Calculated properties

formula	symmetry	system	functional	remark	result	observed
rock-salt cerium monosulfide	-	-	WC	-	volume per atom 22.2 Å³/atom	volume 24.11 Å³/atom (diffraction)
cubic Ir1 Mo1 Sc1 Ta1	#216	constrained to the TiTaMoIr lattice	HSE06 hybrid DFT	-	calculated bandgap energy 0.00 eV	-
orthorhombic In2 Ru1	#70	-	r2SCAN meta-GGA	-	density of states N(E) averaged over approximately EF ± 0.2 eV 0.106 states/eV per atom	-
orthorhombic Lu1 O3 Y1	#62	biaxial ε∥ = +1.5%, (100) plane	MACE-MPA-0 (machine-learned potential)	-	volume per atom 13.9 Å³/atom	-
LaYO3	P-6m2	-	r2SCAN meta-GGA	-	volume per atom 20.6 Å³/atom	-
hexagonal Fe1 Ni5	#189	-	SevenNet-0 (machine-learned potential)	-	bulk modulus B 180 GPa	-
monoclinic Ni4 Pt5	#12	-	mBEEF	-	net magnetization 0.58 μ_B/atom	-
cubic In1 Sn1 W6	#200	-	r²SCAN+rVV10	doubtful: it includes the strain energy of another functional's geometry	ΔEf 0.37 eV atom⁻¹	-